Simulation summary

When monoclinic In2GaAlSb4 (Cm) is calculated with GGA-PBEsol (remark: doubtful), the elastic Debye temperature is 214.8 K.
When TaCrCN (P3m1) is calculated with GGA-PBEsol, the volume is 9.6 Å³ per atom.
We ran PBE+D3(BJ) on orthorhombic SbSI (Pnma) (biaxially strained by -1% in the (001) plane) and found that its hole mass (harmonic mean over directions) is 0.541 m_e, its energy relative to the unstrained cell is 0.954 meV/atom and its mean in-plane stress, positive in tension is -0.516 GPa.
We ran SCAN on rock-salt TiN (remark: doubtful) and found that its mean Fermi velocity is 7.353 10⁵ m/s.
We ran GGA-PBEsol on monoclinic Ge2SiN4 (Cc) (remark: doubtful) and found that its hole mass (harmonic mean over directions) is 1.292 m_e.
We ran PBE+D3(BJ) on trigonal AlB3N2P2 (P3m1) (P = 1 GPa) and found that its computed band gap is 0.00 eV.
We ran GFN1-xTB (tight binding) on trigonal AuCu5Cl6 (P3m1) and found that its mean electron mass is 0.90 electron masses.
In experiments on unstrained MgPd (Pm-3m), the volume is 15.78 Å³/atom (diffraction). We ran GGA-PBEsol on CsCl-type MgPd (+2% uniaxial strain parallel to [001]) and found that its volume is 15.5 Å³ per atom.
When tetragonal Ba3HfO5 (I4/mcm) is calculated with DFT-LDA, the bulk modulus is 76 GPa.
When monoclinic Ta2TiVC4 (C2/m) is calculated with r2SCAN meta-GGA, the density of states within about 0.2 eV of the Fermi level is 0.400 states/eV per atom.
When rhombohedral InGa3O6 (R3) (-1.5% uniaxial strain parallel to [0001]) is calculated with PET-OMAD-S (machine-learned potential), the volume is 10.3 Å³ per atom.
We ran DFT-LDA on hexagonal HfZrN2 (P-6m2) and found that its density of states within about 0.2 eV of the Fermi level is 0.270 states/eV per atom.
In experiments on unstrained GaN (F-43m), the highest zone-centre phonon is 552 cm⁻¹. When zinc-blende GaN (F-43m) (+3% uniaxial strain parallel to [111]) is calculated with GGA-PBE (remark: without LO-TO splitting), the top optical phonon is 507 cm⁻¹.
When rhombohedral ScIn2GaO6 (R3) is calculated with GGA-PBEsol, the energy of formation is -2.19 eV per atom.
We ran PET-OMat-S (machine-learned potential) on trigonal Y4Ga3AlN8 (P3m1) and found that its volume is 14.9 Å³ per atom.
When W2CuAl5 (P4/mmm) (-1.6% biaxial strain in the (110) plane) is calculated with PET-MAD-S 1.6 (machine-learned potential), the energy relative to the unstrained cell is 9.568 meV/atom and the mean in-plane stress, positive in tension is -6.746 GPa.
Measurements on Al2S3 (P61) find a band gap of 4.1 eV. When trigonal Al2S3 (P-3m1) is calculated with DFT-LDA, the computed band gap is 0.86 eV.
We ran HSE06@PBE on trigonal MgBe2P2 (P-3m1) (-0.8% uniaxial strain parallel to [11-20]) and found that its computed band gap is 1.20 eV.
We ran PET-MAD-S 1.6 (machine-learned potential) on tetragonal La2ScAlO6 (I4/m) (biaxially strained by +1.5% in the (100) plane) and found that its volume is 12.2 Å³ per atom.
When cubic Pb2TiBiO6 (Fm-3m) (P = 4 GPa) is calculated with GGA-PBE, the density of states within about 0.2 eV of the Fermi level is 0.205 states/eV per atom.
When tetragonal LuTlTe2 (I4/mcm) is calculated with GGA-PBEsol, the volume is 32.3 Å³ per atom.
We ran CHGNet 0.3.0 (machine-learned potential) on monoclinic PtPdGeSi (P21/m) (biaxially strained by +0.5% in the (100) plane) and found that its volume is 16.3 Å³ per atom.
When monoclinic SnGeS2Se2 (Pm) is calculated with B3LYP, the computed band gap is 1.37 eV.
When trigonal MgZn5S3Se3 (P3m1) is calculated with GGA-PBE, the mean electron mass is 0.14 electron masses.
When monoclinic YAlN2 (C2/m) is calculated with r2SCAN meta-GGA (remark: doubtful: it includes the strain energy of another functional's geometry), the energy of formation is -1.53 eV per atom.
When hexagonal In2GaAs3 (P63mc) (biaxially strained by +0.5% in the (0001) plane) is calculated with PBEsol+D3(BJ), the computed band gap is 0.00 eV.
When tetragonal BaSrTi2O6 (P4/mmm) (biaxially strained by -0.75% in the (001) plane) is calculated with DFT-LDA, the mean electron mass is 0.52 electron masses.
When trigonal ZrMoSe3Te (P3m1) (biaxially strained by -0.8% in the (0001) plane) is calculated with r2SCAN+rVV10, the density of states within about 0.2 eV of the Fermi level is 0.359 states/eV per atom, the energy relative to the unstrained cell is 1.030 meV/atom and the mean in-plane stress, positive in tension is -0.904 GPa.
In the lab, unstrained BaTiO3 (phase not stated) shows an electron mass of 10 m_e (smallest effective mass, slightly oxygen-deficient). When tetragonal BaTiO3 (I4/m) (biaxially strained by +2% in the (001) plane) is calculated with GGA-PBE (remark: doubtful), the mean electron mass is 3.41 electron masses.
Experiment gives NbAs (I41md) a bulk modulus of 179.6 GPa (tetragonal, powder, 300 K, high-pressure XRD). When tetragonal NbAs (I41md) is calculated with r2SCAN meta-GGA, the bulk modulus is 172 GPa.
When TaSi3Ge4 (P-43m) is calculated with SevenNet-0 (machine-learned potential), the lowest optical phonon at the zone centre (negative if imaginary) is 33.26 cm⁻¹.
We ran RPBE on orthorhombic NiCoB2 (Pmn21) (remark: doubtful: it includes the strain energy of another functional's geometry) and found that its energy of formation is -0.27 eV per atom.